Computed values

Compound & Symmetry & Theory & Remark & Result & experiment \\
\hline
K6VSbTe3 & P63mc & r²SCAN & the magnetic order is undecided & site magnetic moment (max.) 2.05 μB; μ_0M_s 0.05 T; min(E_non-FM) − EFM 0.6 meV per magnetic atom & - \\
RuRbF₆ & R-3m & r²SCAN & - & site magnetic moment (max.) 1.62 μB; μ_0M_s 0.00 T; min(E_non-FM) − EFM -2 meV per magnetic atom & - \\
Co₂Rb₅F₁₂ & P-1 & r2SCAN+U & the magnetic order is undecided & site magnetic moment (max.) 3.14 μB; μ_0M_s 0.17 T; min(E_non-FM) − EFM 0.0 meV per magnetic atom & - \\
Mn₃CuTe₃Br & P6₃/mmc & r²SCAN & - & site magnetic moment (max.) 4.43 μB; μ_0M_s 0.00 T; min(E_non-FM) − EFM -102 meV per magnetic atom & - \\
Be₃CuMnZr & R3m & r²SCAN & - & site magnetic moment (max.) 3.05 μB; μ_0M_s 0.33 T; magnitude of the spin polarization at the Fermi level 100 %; min(E_non-FM) − EFM 145.9 meV per magnetic atom & - \\
α-MoMnO₄ & - & r²SCAN & - & site magnetic moment (max.) 4.07 μB; μ_0M_s 0.00 T & - \\
IrNiB & Fdd2 & r²SCAN & the magnetic order is undecided & site magnetic moment (max.) 0.35 μB; μ_0M_s 0.12 T; magnitude of the spin polarization at the Fermi level 30 %; min(E_non-FM) − EFM 1 meV per magnetic atom & - \\
Li₁₀Ge₅IrO₁₈ & P2/c & r²SCAN & the magnetic order is undecided & site magnetic moment (max.) 0.34 μB; μ_0M_s 0.04 T; magnitude of the spin polarization at the Fermi level 100 % & - \\
TiZnGd₂O₆ & P2₁/c & GGA-PBE & - & site magnetic moment (max.) 6.79 μB; μ_0M_s 0.00 T; min(E_non-FM) − EFM -3 meV per magnetic atom & - \\
AgCrSe2 & R3m & r2SCAN+rVV10 & - & site magnetic moment (max.) 2.91 μB; μ_0M_s 0.00 T; min(E_non-FM) − EFM -2 meV per magnetic atom & ordered moment 2.7 μB (for Cr, neutron diffraction), saturation moment per atom 0.7 μB (hexagonal delafossite-type, polar R3m, single crystal, in a saturating field, pulsed-field magnetization) \\
Rb3Fe4F13 & I4/mmm & r²SCAN & - & site magnetic moment (max.) 3.62 μB; μ_0M_s 0.00 T; magnitude of the spin polarization at the Fermi level 0.0 % & - \\
Co₂NaO₄ & C2/m & r2SCAN+U & - & site magnetic moment (max.) 1.04 μB; μ_0M_s 0.00 T & Na0.5CoO2 (alloy, Pmmn): ordered moment 0.34 μB (for Co, Co1 site (larger moment), low temperature, neutron diffraction) \\
MnCaSi & P4/nmm & r²SCAN & - & site magnetic moment (max.) 3.75 μB; μ_0M_s 0.00 T; min(E_non-FM) − EFM -298 meV per magnetic atom & ordered moment 2.84 μB (powder, for Mn, neutron diffraction) \\
MnSrH₃ & P4/mmm & r²SCAN & - & site magnetic moment (max.) 3.12 μB; μ_0M_s 0.00 T; magnitude of the spin polarization at the Fermi level 0.0 %; min(E_non-FM) − EFM -11 meV per magnetic atom & - \\
IrMgSr₂O₆ & I4/m & r²SCAN & - & site magnetic moment (max.) 1.11 μB; μ_0M_s 0.00 T; min(E_non-FM) − EFM -81 meV per magnetic atom & - \\
RhUC₂ & P4/nmm & r²SCAN & - & site magnetic moment (max.) 1.41 μB; μ_0M_s 0.00 T; magnitude of the spin polarization at the Fermi level 0.0 %; min(E_non-FM) − EFM -24 meV per magnetic atom & - \\